Simulation summary

RPA@r²SCAN predicts that Rh2CdZn3 in Cmmm has a formation energy of -0.3 eV/atom.

MS2 predicts that Ti₃AgN₂ in P6₃/mmc (remark: doubtful: the average over energy may be far from the value at the Fermi level itself, and can even change the other way) has a density of states within about 0.4 eV of the Fermi level of 0.590 states/eV per atom.

DFT-PBEsol predicts that Mo₇Ge in Pm-3 has a volume of 15 Å³/atom.

PET-OMat-S (machine-learned potential) predicts that ordered Mg₀.₂₅Cd₀.₇₅S₀.₅Se₀.₅ in R3m (under biaxial strain of -2% in the (0001) plane) (remark: without LO-TO splitting) has a highest zone-center phonon frequency of 291 cm-1.

r²SCAN+rVV10 gives LaCoNiGa₅ in Imm2 a volume of 17 Å³/atom.

WC gives MoSi5C6 in P3m1 a density of states within about 0.4 eV of the Fermi level of 0.185 states/eV per atom.

HISS predicts that WNi₃ in Pm-3m has a computed band gap of 0.0 eV.

SCAN+rVV10 predicts that ZrSiS (zirconium silicon sulfide) in P4/nmm has a volume of 17 Å³/atom. In experiments on it, the volume is 16.95 Å³/atom (diffraction).